1T-TaS2 in P-3m1 (+3.6% uniaxial strain along [11-20]) was studied in r2SCAN+D3(BJ), where its volume equals 19.8 Å³ per atom. In experiments on unstrained TaS2 (Fmm2), the volume is 35.06 Å³/atom (diffraction).
Within HSE, cubic Ba$_2$Au in Fm$\bar{3}$m, No. 225 is found to have a volume of 43.0 Å³ per atom.
Within r²SCAN, tetragonal aluminium arsenide in P4$_2$/mnm, No. 136 is found to have a volume of 23.9 Å³ per atom. In experiments on AlAs (F-43m), the volume is 22.67 Å³/atom (diffraction).
RbK₂TeH in P4/mmm, no. 123 was studied in r²SCAN, where its volume equals 32.2 Å³ per atom.
Within GGA-PBEsol, orthorhombic Pt$_5$ZnAl$_2$ in Cmmm, No. 65 is found to have a volume of 14.3 Å³ per atom.
Within optB88-vdW, orthorhombic NbRuIrCo in Pmmm, No. 47 (at p = 6 GPa) is found to have a volume of 13.8 Å³ per atom.
Within PET-MAD-S 1.6+D3(BJ) (machine-learned potential), trigonal Hf$_2$SnS$_6$ in P$\bar{3}$m1, No. 164 (at p = 0.5 GPa) is found to have a volume of 22.2 Å³ per atom.
InGaAl3Sb5 in R3m was studied in r2SCAN+rVV10, where its volume equals 30.1 Å³ per atom.
cubic RuCuGaAl in F$\bar{4}$3m, No. 216 was studied in HSE03, where its volume equals 13.3 Å³ per atom.
Within r2SCAN+rVV10, ScSb in P63/mmc (at 1 GPa) is found to have a volume of 25.5 Å³ per atom. As measured, ScSb (Fm-3m) at ambient pressure has a volume of 24.87 Å³/atom (diffraction).
hexagonal CaRh$_3$InGe in P$\bar{6}$m2, No. 187 was studied in r²SCAN, where its volume equals 18.5 Å³ per atom.
Within MACE-MPA-0 (machine-learned potential), Sc2CO in R-3m is found to have a volume of 13.6 Å³ per atom.
Within LDA, orthorhombic Sr$_2$IrPtC$_2$ in Pmmm, No. 47 is found to have a volume of 19.0 Å³ per atom.
Within HSE, orthorhombic Ti$_2$TaPd$_3$Ge$_3$ in Amm2, No. 38 is found to have a volume of 15.5 Å³ per atom.
Fe2CoGa in F-43m was studied in HSE, where its volume equals 12.7 Å³ per atom. Measurements on Fe2CoGa (Fm-3m) find a volume of 11.99 Å³/atom (diffraction).
tetragonal LaRu$_2$SiAs in I4mm, No. 107 (+0.5% (001) biaxial strain) was studied in GGA-PBEsol, where its volume equals 17.8 Å³ per atom.